At the r2SCAN+U level, orthorhombic MgNi2O4 in Imma shows a volume of 9.9 Å3/atom. According to r2SCAN+U, rhombohedral CrMn2O6Os in R3 has a volume of 10.6 Å3/atom. According to r2SCAN+rVV10, AgCN in R3m has a volume of 16.7 Å3/atom. According to r²SCAN, tetragonal CaGe2Re2 in I4/mmm has a volume of 18.2 Å3/atom. According to PBE, CoSi3P3 in Cm has a volume of 15.7 Å3/atom. At the r²SCAN level, tetragonal B3ClO5Sr in P-421m shows a volume of 13.1 Å3/atom. At the r2SCAN+rVV10 level, cubic rubidium hexaiodoplatinate in Fm-3m shows a volume of 38.8 Å3/atom. Experimentally, it has a volume of 39.20 Å³/atom (diffraction). At the PBE level, CsZnSb in P63/mmc shows a volume of 37.7 Å3/atom. According to r2SCAN+U+rVV10, triclinic BrCl5CrMn2 in P1 has a volume of 23.4 Å3/atom. According to r2SCAN+rVV10, orthorhombic CsP5 in Imm2 (non-spin-polarized) has a volume of 32.3 Å3/atom. At the HSE06 level, tetragonal As2CuMn2Na in I41md shows a volume of 19.9 Å3/atom. According to r²SCAN, tetragonal indium bismuthide in P4/nmm has a volume of 31.6 Å3/atom. In the lab, it shows a volume of 29.88 Å³/atom (diffraction). According to r2SCAN+U, orthorhombic AsCr3O12Sb2 in Cmmm has a volume of 10.4 Å3/atom. At the r2SCAN+U level, orthorhombic O3Rb2V in Cmcm shows a volume of 20.1 Å3/atom. At the r²SCAN level, orthorhombic BBeNi in Pnma (non-spin-polarized) shows a volume of 7.7 Å3/atom. At the r²SCAN level, rhombohedral GaGe2Li4Ni3 in R3m shows a volume of 12.3 Å3/atom. At the PBE level, orthorhombic AlF6Y in Imma shows a volume of 19.6 Å3/atom. According to PBE, monoclinic O3SnTi in C2/m has a volume of 18.8 Å3/atom. At the r2SCAN+D4 level, monoclinic C6H2O4Cl2 in P21/c shows a volume of 12.2 Å3/atom. As measured, C6H2O4Cl2 (P21/c) has a volume of 12.31 Å³/atom (100 K, diffraction). At the r²SCAN level, tetragonal AlCuRh in P4mm shows a volume of 12.7 Å3/atom. According to r²SCAN, tetragonal Bi2ClLaO4 in P4/mmm has a volume of 17.9 Å3/atom. At the r2SCAN+rVV10 level, BiGaO3 in Cm shows a volume of 12.8 Å3/atom. According to HSE06, trigonal ordered LiI0.5Br0.5 in P3m1 has a volume of 28.9 Å3/atom. At the r2SCAN+U level, monoclinic O6TiU2 in C2/c shows a volume of 12.8 Å3/atom. According to r2SCAN+rVV10, monoclinic metatelluric acid in P21/c has a volume of 9.3 Å3/atom. At the r2SCAN+U level, triclinic BrFeI5Th in P-1 shows a volume of 47.1 Å3/atom. According to r2SCAN+rVV10, trigonal BrClZr in P-3m1 has a volume of 23.2 Å3/atom. According to r²SCAN, trigonal Hf2N2O in P-3m1 has a volume of 11.8 Å3/atom. According to r2SCAN+rVV10, Cs6BrCl in Fm-3m has a volume of 87.2 Å3/atom. According to r²SCAN, Na2SnGe2O7 in C2/c has a volume of 12.4 Å3/atom. At the r2SCAN+U level, orthorhombic Mg3O4V in Cmmm shows a volume of 9.5 Å3/atom. At the HSE06 level, tetragonal Ag2BaO2 in I41/amd shows a volume of 18.8 Å3/atom.